Computed values

orthorhombic intermetallic Mn2NiMgAl4 (Pmmm) / PET-OMat-S (machine-learned potential) / energy of formation: -0.23 eV per atom
tetragonal intermetallic AgAuSn (I4/mmm) / DFT-r2SCAN / energy of formation: -0.07 eV per atom
Hf3Cr3CN5 (P3m1) / PET-OMat-S (machine-learned potential) / energy of formation: -0.99 eV per atom
orthorhombic Co2CS (Pmn21) / DFT-PBE / energy of formation: 0.11 eV per atom
rhombohedral RuNiSi4 (ruthenium nickel silicide) (R-3m) / DFT-PBEsol / energy of formation: -0.41 eV per atom
WRu3O8 (Cmmm) / SCAN (remark: doubtful: it includes the strain energy of another functional's geometry) / energy of formation: -1.49 eV per atom
monoclinic intermetallic RuRhAl2 (Pm) / SCAN (remark: doubtful: it includes the strain energy of another functional's geometry) / energy of formation: -1.14 eV per atom
Ti2ZrN3 (P-3m1) / DFT-PBE / energy of formation: -1.58 eV per atom
trigonal Sn4SeTe7 (P3m1) / DFT (LDA) / energy of formation: -0.07 eV per atom
Co2NiSi6 (I4/mmm) / LAK (remark: doubtful: it includes the strain energy of another functional's geometry) / energy of formation: -0.21 eV per atom
HfSnS4 (I41/a) / DFT (LDA) (remark: doubtful: it includes the strain energy of another functional's geometry) / energy of formation: -0.99 eV per atom
orthorhombic WSeO6 (Pmma) / DFT-PBE / energy of formation: -1.03 eV per atom
rhombohedral YInGa2O6 (yttrium indium gallium oxide) (R3) / DFT-r2SCAN (remark: doubtful: it includes the strain energy of another functional's geometry) / energy of formation: -2.41 eV per atom
trigonal NbMo2CN2 (P3m1) / SevenNet-0 (machine-learned potential) / energy of formation: -0.39 eV per atom
rhombohedral perovskite LaCrO3 / DFT-PBEsol (remark: doubtful: it includes the strain energy of another functional's geometry) / energy of formation: -2.84 eV per atom [measured: LaCrO3 (Pnma): formation enthalpy -3.184 eV/atom (298.15 K, from solid-state cell emf measured at 875-1175 K)]
tetragonal AlVO4 (aluminum vanadium oxide) (I41/a) / MS2 (remark: doubtful: it includes the strain energy of another functional's geometry) / energy of formation: -2.56 eV per atom